| Formula | Symmetry | Method | Result | measured |
|---|---|---|---|---|
| Rb3Tl3ZnF8 | R-3m | HSE06 | calculated minimum direct band gap 4.84 eV; calculated band gap with SOC 4.63 eV; calculated smallest direct gap including spin–orbit coupling (SOC) 4.69 eV | - |
| Ba2FO3Y | P4/nmm, #129 | HSE06 | calculated minimum direct band gap 4.94 eV; calculated band gap with SOC 4.89 eV | - |
| TlIn2PaCl8 | P2/m | HSE06 | calculated minimum direct band gap 1.82 eV; calculated band gap with SOC 1.64 eV; calculated smallest direct gap including spin–orbit coupling (SOC) 1.65 eV | - |
| X2 phase O5SiY2 | - | HSE06 | calculated minimum direct band gap 6.51 eV; calculated band gap with SOC 6.51 eV | optical gap 6.69 eV (8 K) |
| O6Rb2SnY2 | C2/m, #12 | r²SCAN | calculated minimum direct band gap 3.98 eV; calculated band gap with SOC 3.74 eV | - |
| MgNb4O10 | P1 | HSE06 | calculated minimum direct band gap 1.33 eV; calculated band gap with SOC 1.26 eV | - |
| BrRhSe | P2_1/m, #11 | HSE06 | calculated minimum direct band gap 1.82 eV; calculated band gap with SOC 1.72 eV | - |
| Cs2CoSiO4 | Cmc21 | HSE06 | calculated minimum direct band gap 4.42 eV | - |
| BiCl6NaV | P-31c, #163 | HSE06 | calculated minimum direct band gap 3.09 eV; calculated band gap with SOC 2.20 eV | - |
| CuGa2LiTe4 | I-4, #82 | r2SCAN+rVV10 | calculated minimum direct band gap 1.28 eV; calculated band gap with SOC 1.05 eV | - |
| F6Li2Si | P4_2/mnm, #136 | r²SCAN | calculated minimum direct band gap 9.37 eV | - |
| BaO4SiSr | P2_12_12_1, #19 | HSE06 | calculated minimum direct band gap 6.63 eV; calculated band gap with SOC 6.63 eV | - |
| C15H18Br3ClO3 | C2, #5 | r2SCAN+rVV10 | calculated minimum direct band gap 3.85 eV | - |
| C2MnO6Rb | P-1, #2 | HSE06 | calculated minimum direct band gap 3.07 eV | - |
| La2O9Ti3 | P2_1, #4 | HSE06 | calculated minimum direct band gap 4.40 eV; calculated band gap with SOC 4.40 eV | - |
| LaCuPCl | R-3m | HSE06 | calculated minimum direct band gap 1.80 eV; calculated band gap with SOC 1.40 eV | - |
| IrLi2MnO6 | C2, #5 | HSE06 | calculated minimum direct band gap 1.96 eV | - |
| monoclinic Ba2BiO6Sb | - | GW (G0W0 from r2SCAN) | calculated minimum direct band gap 4.37 eV; VBM quasiparticle weight Z 0.78; Z_CBM 0.82; calculated band gap with SOC 2.95 eV; calculated smallest direct gap including spin–orbit coupling (SOC) 4.11 eV | - |
| TlLaIn2Cl6 | R3 | HSE06 | calculated minimum direct band gap 3.93 eV; calculated band gap with SOC 3.57 eV; calculated smallest direct gap including spin–orbit coupling (SOC) 3.75 eV | - |
| F5MoSr | C2/c, #15 | HSE06 | calculated minimum direct band gap 4.10 eV | - |
| C16H14Cl2Mo2N6O5 | P-1, #2 | HSE06 | calculated minimum direct band gap 3.00 eV; calculated band gap with SOC 2.96 eV | - |
| K2Pt(CN)6 | P-31m | HSE06 | calculated minimum direct band gap 7.29 eV; calculated band gap with SOC 7.20 eV; calculated smallest direct gap including spin–orbit coupling (SOC) 7.20 eV | - |
| AtBr4Rb | C2/c, #15 | HSE06 | calculated minimum direct band gap 2.81 eV; calculated band gap with SOC 2.58 eV; calculated smallest direct gap including spin–orbit coupling (SOC) 2.65 eV | - |
| BaBrO4Tc | C2/m, #12 | HSE06 | calculated minimum direct band gap 2.25 eV; calculated band gap with SOC 2.08 eV | - |